Computed values

LiCdAuSn (F-43m) | PBEsol | cell volume per atom 19 A^3/atom
ZnPbSSe (P3m1, no. 156), uniaxial strain ∥ [1-100]: +1.5% | MACE-MPA-0+D3(BJ) (machine-learned potential) | cell volume per atom 25 A^3/atom
Co3Hf3GeSi2 (P-62m, no. 189) | r2SCAN (remark: doubtful: it includes the strain energy of another functional's geometry) | ΔEf -0.7 eV per atom
TiRu (Pm-3m), on the lattice of ZrRu | PBEsol | density of states within about 0.2 eV of the Fermi energy 0.275 states/eV per atom | average electron speed at the Fermi level 5.756 10⁵ m/s
LaTaN2O (Fmmm) | r2SCAN | cell volume per atom 13 A^3/atom
GaAlP2 (P-4m2) | PBE | mass density 3.155 g/cm³ | mean distance to the closest neighbouring atom 2.382 Å | lattice parameter a 3.896 Å | cell length c 5.500 Å | avg. NN distance at the P site (4 neighbors) 2.385 Å
selenium (Se) (Pbam, no. 55), under 1 GPa pressure | r2SCAN | cell volume per atom 25 A^3/atom; vs experiment: Se (P21/c) at ambient pressure: volume = 29.25 Å³/atom (150 K, diffraction)
Cu4OS (P-43m, no. 215), uniaxial strain ∥ [111]: +2% | HSE06 | computed electronic band gap 2.4 eV
Al2GaInSe6 (R3, no. 146) | PBE (remark: doubtful) | density of states within about 0.2 eV of the Fermi energy 0.012 states/eV per atom
CoNb (P-6m2, no. 187) | PBEsol | mass density 9.078 g/cm³ | mean distance to the closest neighbouring atom 2.640 Å | lattice parameter a 2.761 Å | cell length c 4.208 Å | avg. NN distance at the Nb site (6 neighbors) 2.640 Å
TaWTiC3 (C2/m, no. 12) | PET-OMat-S (machine-learned potential) | ΔEf -0.5 eV per atom
SnTiHf2S8 (Cm, no. 8), biaxial ε∥ = -1.5%, (100) plane | PBE+D3(BJ) | lattice parameter a 13.11 Å | b 3.508 Å | cell length c 12.24 Å | mass density 5.229 g/cm³ | mean distance to the closest neighbouring atom 2.479 Å | shortest Ti nearest-neighbour distance 2.379 Å